vacancy-ordered double perovskite Rb2SnBr6
functional: GGA-PBE
calculated bandgap: 1.3 eV

Ta2NbC3 (P-3m1), (10-10) surface, 8.2 Å film
functional: GGA-PBEsol
average distance from each atom to its closest neighbor: 2.079 angstrom
height difference between the highest and lowest nuclei in the film: 6.961 angstrom
minimum atomic pair distance r_min: 1.999 angstrom

SnGe4C (P3m1)
functional: GGA-PBE
elastic constant C33: 146.3 GPa
elastic constant C44: 35.48 GPa

Ge5Si3 (P3m1), H_{i}×, periodic cell with 32 atoms
functional: GGA-PBEsol
maximum host-atom displacement: 0.479 angstrom

AuAg9InSn (P4mm), V_{Ag}× (next to 8 Ag and 4 Au), pure-element reservoirs, 24-atom supercell
functional: AM05
remark: doubtful: it includes the strain energy of another functional's geometry
formation enthalpy: 1.3 eV

MoSn2 (P6_222), V_{Mo}×, periodic cell with 27 atoms
functional: AM05
calculated electronic gap between occupied and empty levels: 0.000 eV

(001)-oriented Co surface (Fm-3m), 8.7 Å slab
functional: revPBE
net magnetization: 1.7 μB per atom

ZrSe2 (P-3m1), at a (0001) biaxial strain of +1%
functional: r²SCAN
calculated largest gap near EF: 0.370 eV
calculated electronic gap between occupied and empty levels: 0.370 eV
measured: unstrained ZrSe2 (P-3m1): band gap = 1.18 eV

In2AlP2Sb (Imm2), (010) surface, 6.4 Å film
functional: r2SCAN+D4
remark: doubtful: it includes the strain energy of another functional's geometry
surface energy γ: 0.8 J/m^2

Sc4In3N7 (C2/m), V_{In}× (site 2 of 2), pure-element reservoirs, 42-atom supercell
functional: GGA-PBEsol
remark: doubtful
formation enthalpy: 4.3 eV

SnO2, sheet
functional: HSE06@PBE
electron affinity: 5.3 eV

(001)-oriented MnFeO2 surface (I4_1/amd), 4.5 Å slab
functional: GGA-PBE
calculated bandgap: 0.0 eV

SnBiSbTe4 (R3m), sheet, 1 layer
functional: rev-vdW-DF2
ionization potential: 5.2 eV

Y2Sc2AlN5 (R3m), C substituting for N (next to 3 Al and 3 Y), 6.67% C
functional: LDA
remark: doubtful
total spin magnetic moment of the cell: 0.921 μB

Mo2Se3Te (P-3m1), V_{Mo}× (next to 6 Se), periodic cell with 36 atoms
functional: GGA-PBE
remark: doubtful: the moment doesn't fit the electron count, so bands are partly filled on this k-mesh
calculated electronic gap between occupied and empty levels: 0.000 eV

GaTeCl (Pnnm), sheet, 3-layer stack
functional: HSE06@PBE
electron affinity: 4.1 eV